Simulation summary

Compound, Symmetry, Case, observed, Functional, Remark, Result
Ta₂Si (ditantalum silicide), I4/mcm, -, -, revPBE, -, density of states N(E) averaged over approximately EF ± 0.2 eV 0.532 states/eV per atom
RuCoNiAl, F-43m, "(110) surface, 8.1 Å film", -, LDA, doubtful: it includes the strain energy of another functional's geometry, surface energy σ 2.46 J m-2
β-Ge3N4, P63/m, "(0001) surface, 4.6 Å film", -, PET-MAD-S 1.6 (machine-learned potential), -, surface energy σ 2.32 J m-2
CdCuAl₄O₈, F-43m, -, -, PBE, "doubtful: the average over energy may be far from the value at the Fermi level itself, and can even change the other way", density of states N(E) averaged over approximately EF ± 0.4 eV 0.243 states/eV per atom; spin polarization around the Fermi energy -74.44 %
TiTaSi2, P-6m2, "Mo substituting for Ta, 1 in 9", -, PBEsol, doubtful, substitution energy 0.14 eV
LiAu (lithium auride), R-3m, -, -, PET-MAD-S 1.6 (machine-learned potential), -, mean atomic volume 15.0 A^3/atom
LaCo₂Ge₂(101) surface, I4/mmm, 11.4 Å thick layer, -, r2SCAN, -, work function φ 4.51 eV
CrSiTe₃ (chromium silicon tritelluride), R-3, "2D sheet, 2 monolayers", -, r2SCAN, -, ionization potential (IP) 5.15 eV
In3Ga3AlBN8, Cm, -, -, GFN1-xTB (tight binding), doubtful: the cell and its end members may not have kept one structure, mixing energy relative to In₃Ga₃Al₂N₈ and In₃Ga₃B₂N₈ in the Cm structure 13.56 meV per atom
NaLiSrGeS₄, I-4, -, -, GW (G0W0@PBE), -, theoretical energy band gap 4.05 eV
BaSr3F4Cl4, I4mm, -, -, PBE, -, mean atomic volume 21.4 A^3/atom
NbW₂MoSe₈, Pmm2, "Mo_W× defect (site 1 of 2), simulation box of 24 atoms", -, PBE+D3(BJ), -, density of states N(E) averaged over approximately EF ± 0.4 eV 0.266 states/eV per atom
TiSiGe(100) surface, C2/m, 6.9 Å thick layer, -, PBEsol, -, surface energy σ 1.61 J m-2
Co₄HfZrSi₄, P4/mmm, -, -, r2SCAN, -, lattice parameter along the a axis 3.709 Å; c 9.569 Å
CrMnAs₂, Pmc2₁, -, -, LDA, doubtful, density of states N(E) averaged over approximately EF ± 0.2 eV 0.550 states/eV per atom; spin polarization around the Fermi energy -25.57 %
ScAlN₂(11-20) surface, R-3m, 7.6 Å thick layer, -, MACE-MPA-0+D3(BJ) (machine-learned potential), -, surface energy σ 3.13 J m-2
NaCl-type indium(II) telluride, -, "Cl_Te defect, on 1 of 16 sublattice sites", -, RPBE, doubtful: it includes the strain energy of another functional's geometry, substitution energy -0.80 eV
orthorhombic copper diselenide, -, -, "formation enthalpy = -43.1 kJ/mol (at 298 K, by calorimetry)", PBE, -, ΔHf -0.09 eV atom⁻¹
SnHf₂O₆, C222, -, -, PBEsol, -, mean atomic volume 24.1 A^3/atom
TaNbAl₆, C2/m, "Hg_Al defect (next to 8 Al, 3 Nb and 1 Ta), on 1 of 18 sublattice sites", -, PBEsol, -, density of states N(E) averaged over approximately EF ± 0.4 eV 0.222 states/eV per atom
CoCuAl(110) surface, F-43m, 3.9 Å thick layer, -, r2SCAN, -, density of states N(E) averaged over approximately EF ± 0.2 eV 0.554 states/eV per atom; spin polarization around the Fermi energy -28.44 %; maximum atom-resolved spin moment 1.536 μ_B
wurtzite zinc monoxide, -, -, "volume = 11.90 Å³/atom (293 K, diffraction)", PBE, -, mean atomic volume 12.4 A^3/atom
MoWTe4, -, sheet, -, PBE, -, density of states N(E) averaged over approximately EF ± 0.4 eV 0.258 states/eV per atom; E_mix (reference: MoTe₂ and WTe₂ sheets of the same type) -0.322 meV per atom
SnSSe, P2₁/m, "2D sheet, 2 monolayers", -, HSE06@PBE, -, theoretical minimum direct band gap 1.755 eV